Simulation summary

Crystal & Symmetry & System & Functional & Result & experiment \\
\hline
monoclinic Cu$_2$MoO$_4$ & C2/c & - & r2SCAN+U & calculated smallest direct gap 1.49 eV & - \\
monoclinic ordered LiGa$_{0.5}$Al$_{0.5}$O$_2$ & P2/m & - & DFT-r2SCAN & calculated smallest direct gap 5.85 eV & - \\
Cs2MgP2S6 & P21/c & - & r2SCAN+rVV10 & calculated smallest direct gap 3.57 eV & - \\
Nb3O7F & Cmmm & - & DFT-HSE06 & calculated smallest direct gap 3.72 eV; calculated band gap in the presence of spin-orbit coupling 2.98 eV & - \\
orthorhombic Ba$_2$BiInSeS$_4$ & Cmc2$_1$ & - & DFT-HSE06 & calculated smallest direct gap 2.81 eV; calculated band gap in the presence of spin-orbit coupling 2.02 eV & - \\
monoclinic CuMoO$_4$ & C2/c & - & r2SCAN+U & calculated smallest direct gap 1.68 eV & - \\
tetragonal CaZn(CO$_3$)$_2$ & P$\bar{4}$ & - & PBE0 & calculated smallest direct gap 7.09 eV; crystal density 2.27 g/cm3 & CaZn(CO3)2 (minrecordite, R-3): density 3.45 g/cm³ (given as specific gravity) \\
BaAuInS3 & Cmcm & - & DFT-HSE06 & calculated smallest direct gap 1.89 eV; calculated band gap in the presence of spin-orbit coupling 1.61 eV & - \\
Ca2SnSb(SO4)6 & R3 & no spin & r2SCANh & calculated smallest direct gap 2.70 eV; crystal density 2.95 g/cm3 & - \\
triclinic W$_7$S$_{30}$ & P1 & - & HSE06+D3 & calculated smallest direct gap 2.50 eV; calculated band gap in the presence of spin-orbit coupling 2.22 eV; crystal density 4.65 g/cm3; E$_{hull}$ (compound itself excluded from the hull) 39 meV/atom & - \\
Al8Sb2Te9 & P21 & - & DFT-r2SCAN & calculated smallest direct gap 1.64 eV; calculated band gap in the presence of spin-orbit coupling 1.42 eV & - \\
hexagonal AlAs & P6$_3$ & - & DFT-HSE06 & calculated smallest direct gap 2.61 eV & AlAs (F-43m): smallest direct gap 3.0 eV (298 K) \\
CuV2O6 & P21/c & - & DFT-HSE06 & calculated smallest direct gap 3.78 eV; crystal density 3.73 g/cm3; E$_{hull}$ (compound itself excluded from the hull) 11 meV/atom & - \\
trigonal CuSiAsS & P3m1 & - & DFT-HSE06 & calculated smallest direct gap 1.29 eV; calculated band gap in the presence of spin-orbit coupling 0.99 eV; crystal density 4.26 g/cm3; E$_{hull}$ (compound itself excluded from the hull) 16 meV/atom & - \\
rhombohedral Ge$_2$S$_3$F & R3 & - & DFT-HSE06 & calculated smallest direct gap 1.02 eV & - \\
orthorhombic SnS & Pnma & - & HSE06+D3 & calculated smallest direct gap 1.21 eV; calculated band gap in the presence of spin-orbit coupling 0.91 eV; crystal density 5.43 g/cm3; E$_{hull}$ (compound itself excluded from the hull) -101 meV/atom & smallest direct gap 1.3 eV (orthorhombic, bulk), band gap 1.16 eV (orthorhombic (GeS-type, Pnma), single crystal, 20 K, x-polarised optical absorption), density 5.2 g/cm³ (herzenbergite, from X-ray cell) \\
orthorhombic Na$_2$IrN & Cmcm & - & r2SCANh & calculated smallest direct gap 0.45 eV; crystal density 6.14 g/cm3; E$_{hull}$ (compound itself excluded from the hull) 45 meV/atom & - \\
In2SiO4 & Fd-3m & - & DFT-r2SCAN & calculated smallest direct gap 0.97 eV & - \\
rhombohedral Gd$_3$LuTi$_4$O$_{14}$ & R$\bar{3}$m & - & DFT-HSE06 & calculated smallest direct gap 4.48 eV & - \\
Cs3YAs2 & Ibam & - & DFT-HSE06 & calculated smallest direct gap 1.21 eV; calculated band gap in the presence of spin-orbit coupling 1.21 eV & - \\
monoclinic InS & C2/c & NM calculation & r2SCAN+rVV10 & calculated smallest direct gap 1.18 eV & InS (orthorhombic, Pnnm): smallest direct gap 2.58 eV (single crystal, 10 K, optical absorption) \\
tetragonal KSr$_2$Mg$_2$O$_2$F$_5$ & I4/mmm & - & DFT-HSE06 & calculated smallest direct gap 5.91 eV & - \\
AlTe & P2/m & - & DFT-HSE06 & calculated smallest direct gap 2.23 eV & - \\
triclinic ordered Cd$_{0.5}$Zn$_{0.5}$SnO$_3$ & P$\bar{1}$ & - & DFT-HSE06 & calculated smallest direct gap 3.11 eV; calculated band gap in the presence of spin-orbit coupling 3.01 eV & - \\
monoclinic ordered Hf$_{1.5}$Zr$_{1.5}$O$_5$Se & Pc & - & DFT-r2SCAN & calculated smallest direct gap 1.93 eV & - \\
orthorhombic AgS & Pbca & - & DFT-HSE06 & calculated smallest direct gap 1.92 eV; calculated band gap in the presence of spin-orbit coupling 1.73 eV & - \\
rhombohedral ordered PtSnTe$_{0.75}$S$_{0.25}$ & R3 & - & DFT-HSE06 & calculated smallest direct gap 0.69 eV & - \\
Al2Cr4O9 & P-3c1 & - & DFT-HSE06 & calculated smallest direct gap 4.90 eV; E$_{hull}$ (compound itself excluded from the hull) 10 meV/atom & - \\
trigonal Zn$_4$Ta$_2$O$_9$ & P$\bar{3}$c1 & - & DFT-HSE06 & calculated smallest direct gap 4.90 eV; calculated band gap in the presence of spin-orbit coupling 4.80 eV; crystal density 7.73 g/cm3; E$_{hull}$ (compound itself excluded from the hull) 49 meV/atom & - \\
tetragonal Ba$_4$V$_2$O$_8$Te & I$\bar{4}$2d & - & DFT-r2SCAN & calculated smallest direct gap 2.41 eV & - \\
Ba2WP3 & C2/m & - & DFT-HSE06 & calculated smallest direct gap 0.56 eV & - \\
SrTiTeO6 & P312 & - & DFT-r2SCAN & calculated smallest direct gap 3.26 eV & - \\